optB88-vdW predicts that Bi at the As position (BiAs) (site 4 of 5) in ordered Ga0.875Al0.125P0.375As0.625 in Cm, No. 8 (1/10 substitution) (remark: doubtful: it includes the strain energy of another functional's geometry) has a substitution energy of 1.33 eV.

HISS gives Mo2Si3C5 in Cm, No. 8 a density of states within about 0.4 eV of the Fermi level of 0.146 states/eV per atom.

r2SCAN+rVV10 gives Ag at the W position (AgW) in Ba2WO5 in Pnma, No. 62 (1/4 substitution) a calculated widest gap near the Fermi level of 1.466 eV and a calculated gap between filled and empty levels of 0.000 eV. Measurements on undoped Ba2WO5 (Pnma) find a band gap of 3.9 eV (powder, UV-vis diffuse reflectance).

r²SCAN gives BaCa2La3Ge3Sn3 in C2, No. 5 a density of states within about 0.4 eV of the Fermi level of 0.624 states/eV per atom and an energy of mixing from CaLaGeSn and BaLaGeSn in the Amm2 structure of 13.97 meV/atom.

MACE-MPA-0 (machine-learned potential) predicts that HfLi4Hg in C2/m, No. 12 has a volume of 18.9 Å³/atom.

rSCAN predicts that Sr2AlInBi4 in Pmma (remark: doubtful: it includes the strain energy of another functional's geometry) has an energy of formation of -0.39 eV/atom.

PBEsol predicts that a (100) film of Ru3CoAl4 (about 8 Å thick ({110} on the underlying cubic axes), with Ni for the outermost Al) (remark: doubtful) has a density of states within about 0.2 eV of the Fermi level of 1.423 states/eV per atom, a spin polarisation near the Fermi level of 0.53 % and a largest spin moment on one atom of 1.470 μB.

HSE06@PBE predicts that HgMgTe2 in R3m has a calculated smallest direct gap of 0.948 eV.

MS-PBEl predicts that Ag substituting for Zr (8-fold site) in Mn5Si3-type Zr5Si3 in P63/mcm (1 in 20) has a density of states within about 0.4 eV of the Fermi level of 0.537 states/eV per atom.

optB88-vdW gives Sc3As2Se in Immm, No. 71 (remark: doubtful: it includes the strain energy of another functional's geometry) an energy of formation of -1.63 eV/atom.

PBEsol gives a (11-20) film of CaLaPd4Ga2 (about 9 Å thick, with Sr for the outermost Ca) a work function of 3.42 eV.

r²SCAN predicts that TaNb3C5 in Cm, No. 8 has a mean distance from Ta to its 6 nearest neighbours of 2.204 Å and a mean distance from Nb to its 6 nearest neighbours of 2.212 Å.

PBEsol+SOC predicts that a neutral missing Al atom (VAl) (site 3 of 3) in Sc4Al3N7 in Cm, No. 8 (42 atoms/cell) has a net spin moment of the cell of 0.996 μB, a largest spin moment on one atom of 0.155 μB and a largest orbital moment on one atom, in size of 0.000 μB.

r2SCAN+rVV10 gives the (0001) surface plane of CoNi2Al4 in R-3m, No. 166 (film thickness 12.9 Å) a density of states within about 0.2 eV of the Fermi level of 0.162 states/eV per atom.

PET-OMat-S (machine-learned potential) predicts that Sn4Si9C in Cm, No. 8 has a shear modulus (Hill average) of 37.34 GPa, a Young's modulus (Hill average) of 94.45 GPa, a highest zone-centre vibration of the computed cell of 662.1 cm⁻¹, a Poisson's ratio (Hill average) of 0.265, a longitudinal speed of sound in a polycrystal of 5.403 km/s and a transverse speed of sound in a polycrystal of 3.057 km/s.

PBEsol predicts that Ca3Zn5Ru2O12 in R32 has an energy of formation of -1.62 eV/atom.

SevenNet-l3i5 (machine-learned potential) predicts that RbLi2AcSb2 in C2/m, No. 12 has an elastic constant C44 of 9.55 GPa, a Poisson's ratio (Hill average) of 0.277, a longitudinal speed of sound in a polycrystal of 2.606 km/s, a transverse speed of sound in a polycrystal of 1.448 km/s and an elastic Debye temperature of 150.2 K.

BEEF-vdW predicts that a (110) film of Hf3RuPd2 (approximately 9 Å thick, with Pt on the outermost Pd sites) has a density of states within about 0.2 eV of the Fermi level of 0.807 states/eV per atom.

PBEsol predicts that Nb3B2 in P4/mbm, No. 127 has an energy of formation of -0.70 eV/atom.

PBEsol+U gives Li3UO4 in I4/mmm, No. 139 a net moment of 0.12 μB/atom.

LDA gives Cu substituting for Ti (6-fold site) in Ti4AlN3 in P63/mmc (4.17% Cu) a calculated gap between filled and empty levels of 0.000 eV.

HISS gives the (110) surface of TaNbCrFe in P4mm (6.5 Å film) a net moment of 0.69 μB/atom.

r²SCAN predicts that a (001) film of Ca4PtAu (~11 Å thick, indexed on the ordered crystal's axes, outermost Ca replaced by Eu) has a work function of 2.74 eV.

HSE06 predicts that NbAu2 in P6/mmm, No. 191 has a density of states within about 0.4 eV of the Fermi level of 0.262 states/eV per atom.